Nb3Cr5 [Im-3m] / MN15-L / density of electronic states g(E) within roughly 0.2 eV on either side of the Fermi level 0.630 states/eV per atom
BaAg2GaSe4 [I-42m, No. 121] / HSE / cell volume per atom 26.2 Å³/atom
ZrTiN2 [Cm] / r2SCAN+D3(BJ)-ATM / heat of formation -1.95 eV/atom
ScTi2As [Cmcm, No. 63] / GGA-PBEsol / density of electronic states g(E) within roughly 0.2 eV on either side of the Fermi level 1.201 states/eV per atom / spin polarization near E_F 1.90 % / shear modulus (VRH average) 54.85 GPa / isotropic Young's modulus in the Voigt–Reuss–Hill (VRH) scheme 141.9 GPa / maximum local spin moment 0.075 μ_B / polycrystalline Poisson's ratio ν (Hill average) 0.293
C13H6Cl2N3O2 [P21/c, No. 14], -3% biaxial strain in the (001) plane / N12-SX / theoretical band gap 1.20 eV
BaMoSe3 [P63/mmc, No. 194], at 2 GPa / r²SCAN / unit cell dimension a 6.987 Å / lattice constant c 5.978 Å / mass density 6.178 g/cm3 / average nearest-neighbor distance 2.748 Å / shortest Se–neighbor distance in the first coordination shell 2.561 Å / longest Se–neighbour distance in the first coordination sphere 2.561 Å
Nb2V2CN3 [Cmmm, No. 65] / RPA@r2SCAN / heat of formation -0.91 eV/atom
Au2HgSiS3Se [Cm, No. 8] / GGA-PBEsol / cell volume per atom 22.2 Å³/atom
Ta2Re4W [C2/m] / GGA-PBEsol / heat of formation -0.08 eV/atom
NiAl2 [C2/m], -1.5% biaxial strain in the (100) plane / GGA-PBEsol / theoretical band gap 0.00 eV
Hf2PdNi3Al2 [P3m1], -1% uniaxial strain along [11-20] / r²SCAN / unit cell dimension a 4.099 Å / lattice constant c 8.179 Å / mass density 9.744 g/cm3 / average nearest-neighbor distance 2.495 Å / shortest Al–neighbor distance in the first coordination shell 2.426 Å / longest Al–neighbour distance in the first coordination sphere 2.527 Å
Bi4SiS4 [Cc, No. 9] / r²SCAN / theoretical band gap 0.00 eV
CdZn4Se3Te2 [Cm], -0.8% biaxial strain in the (001) plane / HSE / cell volume per atom 26.2 Å³/atom
TaRu3 [Pm-3m, No. 221] / optB88-vdW / bulk modulus K 286 GPa
V8Co [I4/mmm, No. 139] / PBEsol+DMFT / theoretical band gap 0.00 eV
KLiPb2S3 [Cm, No. 8] / HSE12s+SOC / theoretical direct gap E_g,dir 2.051 eV / hole eff. mass (directional harmonic avg.) 1.773 m_e
LaBi2O4Cl [P4/mmm, No. 123] / GGA-PBEsol / cell volume per atom 17.4 Å³/atom
GaAl4AsSb4 [Cm] / r²SCAN / hole eff. mass (directional harmonic avg.) 0.193 m_e
NTe [Cmcm, No. 63], started as P21/c / SCAN+rVV10 / cell volume per atom 18.6 Å³/atom
YCo3 [R-3m, No. 166], +0.8% uniaxial strain along [0001] / GGA-PBEsol / density of electronic states g(E) within roughly 0.4 eV on either side of the Fermi level 1.332 states/eV per atom / spin polarization near E_F -55.75 % / maximum local spin moment 1.442 μ_B / E_strained − E_unstrained 0.396 meV/atom / stress along the uniaxial loading direction (positive for tension) 1.365 GPa [measured: unstrained YCo3 (R-3m): ordered moment 0.55 μB (single crystal, for Co, polarised neutron diffraction)]
Cu4Zr2Te5S [Cm, No. 8], +3% biaxial strain in the (001) plane / GW (G0W0 from r2SCAN) / theoretical band gap 0.73 eV
HfV5Cr2 [I4/mmm] / GGA-PBEsol / lowest q = 0 optical phonon frequency ν_opt (minus sign if imaginary) 122.7 1/cm
Hg4ZnSeTe4 [Cm, No. 8] / HSE / theoretical band gap 0.28 eV
In5GaSb6 [C222], +2% biaxial strain in the (010) plane / r²SCAN / longest Sb–neighbour distance in the first coordination sphere 2.868 Å / relative change in the (010) interplanar spacing -2.059 %